- CdHgTe2 (Pmn21): r2SCAN meta-GGA (remark: without LO-TO splitting) highest phonon wavenumber at q = 0 (without LO–TO splitting) 146 1/cm
- Heusler ScPd₂In (Fm3̄m): DFT-LDA volume per atom 16 Å³/atom
- Hg1 Pt3 (Pm3̄m), +1.6% biaxial strain in the (111) plane: r2SCAN meta-GGA calculated band gap 0.0 eV
- Br1 Ge2 P1, 2D sheet, +2% biaxial strain in its plane: DFT (PBEsol) (remark: without LO-TO splitting) highest phonon wavenumber at q = 0 (without LO–TO splitting) 371 1/cm
- Cl1 Ni1 P1 Zn1 (I4̄m2): DFT-LDA near-Fermi-level density of states (DOS, window half-width ≈ 0.2 eV) 0.570 states/eV per atom
- HfZr3S8 (P-43m): DFT (PBEsol) volume per atom 20 Å³/atom
- β-Si₃N₄, +2% biaxial strain in the (0001) plane, other dimensions held: HSE06@PBE calculated minimum direct band gap 5.840 eV; vs measured: unstrained Si3N4 (cubic spinel, Fd-3m): band gap 4.8 eV (powder, soft X-ray absorption and emission spectroscopy)
- delta′-Ti2N (I41/amd), +1.5% biaxial strain in the (001) plane: DFT (PBE) near-Fermi-level density of states (DOS, window half-width ≈ 0.2 eV) 0.458 states/eV per atom